Pb7Sn3 in C2/m, #12, -2% biaxial strain in the (001) plane
functional: DFT (PBEsol)
remark: without LO-TO splitting
maximum zone-center phonon frequency (no LO-TO splitting): 86 1/cm

MgTaRu2 in Fm-3m, #225
functional: PET-OMAD-S (machine-learned potential)
remark: without LO-TO splitting
maximum zone-center phonon frequency (no LO-TO splitting): 328 1/cm

BeZn2Se3 in Imm2, #44
functional: DFT (PBEsol)
remark: without LO-TO splitting
maximum zone-center phonon frequency (no LO-TO splitting): 493 1/cm
expt.: BeZn2Se3 (alloy, F-43m): highest zone-centre phonon = 466 cm⁻¹ (Raman backscattering)

V2Ni2PtPd in Pmm2, #25
functional: DFT (PBEsol)
remark: without LO-TO splitting
maximum zone-center phonon frequency (no LO-TO splitting): 274 1/cm

In4GaP4Sb in Imm2, #44, at 4.5 GPa
functional: DFT (r2SCAN)
remark: without LO-TO splitting
maximum zone-center phonon frequency (no LO-TO splitting): 354 1/cm

ordered In0.5Al0.5S in Cm, #8
functional: r2SCAN+rVV10
remark: without LO-TO splitting
maximum zone-center phonon frequency (no LO-TO splitting): 510 1/cm

Al2CO in I-42d, #122
functional: DFT (PBEsol)
remark: without LO-TO splitting
maximum zone-center phonon frequency (no LO-TO splitting): 805 1/cm

TiTa2SiC4 in P3m1, #156
functional: DFT (r2SCAN)
remark: doubtful; without LO-TO splitting
maximum zone-center phonon frequency (no LO-TO splitting): 721 1/cm

MgAsPN4 in Cc, #9
functional: DFT (PBEsol)
remark: without LO-TO splitting
maximum zone-center phonon frequency (no LO-TO splitting): 1060 1/cm

WV2C2 in R-3m, #166
functional: DFT (r2SCAN)
remark: without LO-TO splitting
maximum zone-center phonon frequency (no LO-TO splitting): 634 1/cm

MgCu2Zn4 in I4/mmm, #139
functional: DFT (PBEsol)
remark: without LO-TO splitting
maximum zone-center phonon frequency (no LO-TO splitting): 273 1/cm

In2PbI4 in C2/m, #12
functional: DFT (PBEsol)
remark: without LO-TO splitting
maximum zone-center phonon frequency (no LO-TO splitting): 96 1/cm